DFT results

compound & space group & theory & volume [Å³/atom] & experimental value \\
\hline
C5H12CuN2O4 & P-1 & r2SCAN+rVV10 & 8.2 & volume 8.57 Å³/atom (123 K, diffraction) \\
manganese vanadium selenide (Mn3VSe8) & R-3m & r2SCAN+rVV10 & 21.4 & - \\
Bi6F2FeO14P2 & C2/c & r2SCAN+U & 15.0 & - \\
calcium bismuth indium oxide (CaBiIn2O6) & R3 & DFT (r2SCAN) & 13.8 & - \\
sodium platinum antimonide (Na3PtSb2) & Immm & r2SCAN+rVV10 & 24.8 & - \\
Nb3AuGa & P213 & DFT (r2SCAN) & 17.1 & - \\
Co3Pd5 & Cmmm & DFT (r2SCAN) & 13.7 & - \\
SrPdCuAs2 & P4/nmm & DFT (r2SCAN) & 19.2 & - \\
ZrTiSi2 & P21/m & DFT (r2SCAN) & 16.3 & - \\
sodium barium arsenide (Na3BaAs2) & Immm & r2SCAN+rVV10 & 26.9 & - \\
manganese chromium telluride (MnCrTe3) & R-3 & r2SCAN+rVV10 & 25.8 & - \\
francium rubidium bromide (FrRb2Br3) & P-3m1 & r2SCAN+rVV10 & 43.2 & - \\
CaAgGa3 intermetallic & Cmcm & DFT (r2SCAN) & 20.1 & - \\
titanium bismuth antimonide (Ti8Bi2Sb) & C2/m & DFT (r2SCAN) & 18.8 & - \\
Pd7In2Ga2 intermetallic & P-1 & DFT (r2SCAN) & 16.1 & - \\
Fe15Pd intermetallic & Pm-3m & DFT (r2SCAN) & 12.0 & - \\
LaPtAu intermetallic & C2/m & DFT (r2SCAN) & 22.9 & - \\
perovskite holmium scandate & - & DFT (r2SCAN) & 12.1 & volume 12.26 Å³/atom (diffraction) \\
Ta3VRu intermetallic & C2/m & DFT (r2SCAN) & 16.1 & - \\
Mn2ZnGa2 intermetallic & C2/m & DFT (r2SCAN) & 15.6 & - \\
nickel palladium gallium fluoride (NiPdGaF6) & C2/c & r2SCAN+U & 13.3 & - \\
barium tin germanide (BaSn2Ge2) & I4/mmm & DFT (r2SCAN) & 28.6 & - \\
ordered Cs0.75K0.25F & Cmmm & DFT (r2SCAN) & 25.1 & - \\
calcium copper sulfide (CaCu2S2) & Pnma & DFT (r2SCAN) & 17.0 & - \\